Cd14InNa (#38) was studied in DFT-r2SCAN, where its highest Γ-point phonon frequency without LO–TO splitting equals 244 cm⁻¹ and its min. optical phonon freq. equals -13 cm⁻¹.

Dy6WO12 (P21/c) was studied in DFT-r2SCAN, where its highest Γ-point phonon frequency without LO–TO splitting equals 846 cm⁻¹.

Within DFT-r2SCAN, O12Si3W2 (#15) is found to have a highest Γ-point phonon frequency without LO–TO splitting of 1178 cm⁻¹, a strength of the most intense infrared absorption line from 770 to 1250 cm⁻¹, normalised to the whole-spectrum total of 27 %, an IR intensity of the strongest mode between 770 and 1250 cm⁻¹ of 5659 km/mol per formula unit, an integrated infrared intensity per unit volume over the 770–1250 cm⁻¹ region of 76.50 km/mol per Å³ and a frequency of the strongest IR mode between 770 and 1250 cm⁻¹ of 935 cm⁻¹.

Within r2SCAN+rVV10, 2H-LiNbS2 (#194) is found to have a highest Γ-point phonon frequency without LO–TO splitting of 443 cm⁻¹, a frequency of the most intense IR-active mode of 306 cm⁻¹, an IR intensity ratio I_max/ΣI of 50 %, an integrated molar absorption coefficient of the strongest IR line of 612 km/mol per formula unit and a volume-normalised total infrared band strength of 19.41 km/mol per Å³.

Hg5NaPd3 (#191) was studied in DFT-r2SCAN, where its highest Γ-point phonon frequency without LO–TO splitting equals 215 cm⁻¹ and its min. optical phonon freq. equals -12 cm⁻¹.

BaNi2P8 (#139) was studied in DFT-r2SCAN, where its highest Γ-point phonon frequency without LO–TO splitting equals 532 cm⁻¹ and its min. optical phonon freq. equals -10 cm⁻¹.

Al2Mo3O12 (#60) was studied in DFT-r2SCAN, where its highest Γ-point phonon frequency without LO–TO splitting equals 1042 cm⁻¹, its dominant Raman peak position (120–400 cm⁻¹ window) equals 380 cm⁻¹, its scattering efficiency S of the strongest band at Raman shifts from 120 to 400 cm⁻¹ equals 31.8 10⁻⁹ per cm and steradian, its Raman area ratio A_peak/A_total (strongest peak within 120–400 cm⁻¹ over full spectrum) equals 5 % and its total Raman scattering efficiency in the 120–400 cm⁻¹ range (excluding LO modes) equals 242.2 10⁻⁹ per cm and steradian.

Within r2SCAN+U, La2Mn2O7 (#227) is found to have a highest Γ-point phonon frequency without LO–TO splitting of 595 cm⁻¹, an IR intensity ratio I_max/ΣI of 56 %, an integrated molar absorption coefficient of the strongest IR line of 7789 km/mol per formula unit, a volume-normalised total infrared band strength of 102.39 km/mol per Å³ and a frequency of the most intense IR-active mode of 323 cm⁻¹.

Within r2SCAN+rVV10, Cl6InKTh (#190) is found to have a highest Γ-point phonon frequency without LO–TO splitting of 262 cm⁻¹, a frequency ω of the phonon with the highest Raman intensity of 262 cm⁻¹, an absolute Raman efficiency of the dominant line at wavenumbers greater than 50 cm⁻¹ of 344.7 10⁻⁹ per cm and steradian, an area fraction of the strongest peak in the Raman spectrum of 29 % and a Raman efficiency summed over all non-longitudinal modes above 50 cm⁻¹ of 1191.4 10⁻⁹ per cm and steradian.

RbS2Sc (#194) was studied in r2SCAN+rVV10, where its highest Γ-point phonon frequency without LO–TO splitting equals 374 cm⁻¹, its frequency of the most intense IR-active mode equals 218 cm⁻¹, its IR intensity ratio I_max/ΣI equals 85 %, its integrated molar absorption coefficient of the strongest IR line equals 1711 km/mol per formula unit and its volume-normalised total infrared band strength equals 21.04 km/mol per Å³.

O2SSi (#166) was studied in DFT-r2SCAN, where its highest Γ-point phonon frequency without LO–TO splitting equals 1214 cm⁻¹, its dominant Raman peak position (120–400 cm⁻¹ window) equals 209 cm⁻¹, its scattering efficiency S of the strongest band at Raman shifts from 120 to 400 cm⁻¹ equals 263.4 10⁻⁹ per cm and steradian, its Raman area ratio A_peak/A_total (strongest peak within 120–400 cm⁻¹ over full spectrum) equals 41 % and its total Raman scattering efficiency in the 120–400 cm⁻¹ range (excluding LO modes) equals 437.7 10⁻⁹ per cm and steradian.

Within r2SCAN+U, delafossite CoCuO2 is found to have a highest Γ-point phonon frequency without LO–TO splitting of 738 cm⁻¹, an IR intensity ratio I_max/ΣI of 80 %, an integrated molar absorption coefficient of the strongest IR line of 1128 km/mol per formula unit, a volume-normalised total infrared band strength of 35.78 km/mol per Å³ and a frequency of the most intense IR-active mode of 617 cm⁻¹.

Within r2SCAN+U, Mn5H2F8 (C2/m) is found to have a highest Γ-point phonon frequency without LO–TO splitting of 1113 cm⁻¹.

Within r2SCAN+rVV10, Cu2K2S4Th (#12) is found to have a highest Γ-point phonon frequency without LO–TO splitting of 314 cm⁻¹.

CsNdO2 (#194) was studied in r2SCAN+rVV10, where its highest Γ-point phonon frequency without LO–TO splitting equals 456 cm⁻¹, its frequency of the most intense IR-active mode equals 213 cm⁻¹, its IR intensity ratio I_max/ΣI equals 73 %, its integrated molar absorption coefficient of the strongest IR line equals 2155 km/mol per formula unit and its volume-normalised total infrared band strength equals 36.97 km/mol per Å³.

La2NpO4S (P4/mmm) was studied in r2SCAN+U, where its highest Γ-point phonon frequency without LO–TO splitting equals 589 cm⁻¹, its IR intensity ratio I_max/ΣI equals 57 %, its integrated molar absorption coefficient of the strongest IR line equals 4243 km/mol per formula unit, its volume-normalised total infrared band strength equals 53.71 km/mol per Å³ and its frequency of the most intense IR-active mode equals 300 cm⁻¹.

Within r2SCAN+U, AlCu2O4Rh (#164) is found to have a highest Γ-point phonon frequency without LO–TO splitting of 767 cm⁻¹, an IR intensity ratio I_max/ΣI of 31 %, an integrated molar absorption coefficient of the strongest IR line of 1482 km/mol per formula unit and a volume-normalised total infrared band strength of 54.66 km/mol per Å³.

Experimentally, O5V2 (layered O5V2 (PDF 41-1426), Pmmn) has a highest zone-centre phonon of 996 cm⁻¹ (powder, operando Raman spectroscopy). Within DFT-r2SCAN, O5V2 (#85) is found to have a highest Γ-point phonon frequency without LO–TO splitting of 1032 cm⁻¹, a dominant Raman peak position (120–400 cm⁻¹ window) of 353 cm⁻¹, a scattering efficiency S of the strongest band at Raman shifts from 120 to 400 cm⁻¹ of 1104.3 10⁻⁹ per cm and steradian, a Raman area ratio A_peak/A_total (strongest peak within 120–400 cm⁻¹ over full spectrum) of 14 % and a total Raman scattering efficiency in the 120–400 cm⁻¹ range (excluding LO modes) of 2285.9 10⁻⁹ per cm and steradian.

Within DFT-r2SCAN, Be7ScTa (#166) is found to have a highest Γ-point phonon frequency without LO–TO splitting of 684 cm⁻¹, a min. optical phonon freq. of 129 cm⁻¹ and a phonon ω_rms of 447 cm⁻¹.